Compound & Space group & Case & Functional & Remark & Result & observed \\
\hline
Sr16SnV7O32 & C2/m & - & HSEsol & the magnetic order is undecided & largest atomic moment 0.76 μB; magnetisation 0.02 T; lead of parallel spins over the best other order -6 meV per magnetic atom & - \\
NiSmTi & P4/nmm, no. 129 & - & DFT (r2SCAN) & 4f moments left out & net moment 0.00 μB/atom & - \\
CrMg₈O₃₂P₈Sr₃ & P-1, no. 2 & - & PBE0 & the magnetic order is undecided & largest atomic moment 3.26 μB; magnetisation 0.07 T & - \\
ScRh4Si2 & Pnma & - & DFT (r2SCAN) & - & bulk modulus 217 GPa & - \\
GeSe2 & Fdd2 & - & hybrid DFT (HSE06) & - & theoretical band gap 2.46 eV & GeSe2 (amorphous): optical gap = 2.2 eV (optical absorption) \\
3R-molybdenum diselenide & R3m, no. 160 & - & HSE06 with spin-orbit coupling & - & theoretical band gap 1.38 eV & MoSe2 (R3m): optical gap = 1.54 eV (nanostructure, 1 layer, photoluminescence) \\
CoO₂Sr & Cmcm, no. 63 & (0 1 0) face, slab: large & RPBE & - & adsorption energy of O by RPBE 0.98 eV & - \\
Al₂SnTe & I-42d, no. 122 & - & DFT (r2SCAN) & - & volume 30.4 Å³/atom & - \\
AlAsSeZn & R3m, no. 160 & iron substitutional on aluminum (FeAl) & the study of a defect (r2SCAN, against HSE06's band edges) & - & defect's formation energy in mid-gap, under the growth that favours it 0.99 eV & - \\
Au₂CdSn & P2₁/m, no. 11 & (0 1 1) face & DFT (r2SCAN) & - & work function 4.32 eV & - \\
HgCdSeS & R3m & - & a search for surface states (r2SCAN+rVV10) & may differ on a face or cut of like energy; a narrow gap among heavy atoms, without spin-orbit coupling & theoretical reach of empty surface states into the gap 0.00 eV; theoretical reach of filled surface states into the gap 0.00 eV; theoretical part of the gap that surface states fill 0.00 eV & - \\
As₂₄Ga₃₁Sb₈W & Cm, no. 8 & - & r2SCAN+rVV10 & - & net moment 0.05 μB/atom & - \\
Bi₇Sb₂₄Se₄₈Ta & Cm, no. 8 & - & r2SCAN+rVV10 & - & density 6.12 g/cm³; energy above competing phases 51 meV/atom; cohesive energy 3.08 eV/atom; states at Fermi level 0.04 per eV per atom & - \\
LaMg₃ & Fm-3m, no. 225 & (1 1 0) face & DFT (r2SCAN) & - & adsorption energy of H by r2SCAN -0.80 eV; adsorption energy of S by r2SCAN -3.76 eV; adsorption energy of H less that of S by r2SCAN 2.97 eV & - \\
Bi31CoO32Se16 & P4mm & - & DFT (r2SCAN) & the magnetic order is undecided & net moment 0.04 μB/atom & - \\
Ag₂AlGaO₄ & P2/m, no. 10 & - & DFT (r2SCAN) & - & shear modulus 55 GPa; Young's modulus 150 GPa & - \\
BiSn₂Sr₅ & I4/mcm, no. 140 & (0 0 1) face & DFT (r2SCAN) & - & work function 3.45 eV & - \\
CuRbTe₃ & P2₁/c, no. 14 & - & DFT (r2SCAN) & - & volume 35.7 Å³/atom & - \\
BaCu₃O₄ & Cmmm, no. 65 & (1 1 0) face & RPBE & relaxed again to a volume 9% larger than its try's & adsorption energy of OH by RPBE -0.14 eV & - \\
double perovskite Ca₂MgO₆Te & - & - & r2SCAN+rVV10 & - & shear modulus 84 GPa; Young's modulus 212 GPa & - \\
AgInMg₂Se₄ & Pmn2₁, no. 31 & (1 1 0) face & r2SCAN+rVV10 & - & surface energy 0.47 J/m2 & - \\
As₄Ba₃Ni₆O₂₄V₂ & P1, no. 1 & - & r2SCAN+U+rVV10 & - & net moment 0.00 μB/atom & - \\
Cu₂HgSSe₃Si & Pmn2₁, no. 31 & - & r2SCAN+rVV10 & - & shear modulus 27 GPa; Young's modulus 71 GPa & - \\
Cu₂GeSSe₂ & Cmc2₁, no. 36 & - & r2SCAN+rVV10 & - & shear modulus 32 GPa; Young's modulus 83 GPa & - \\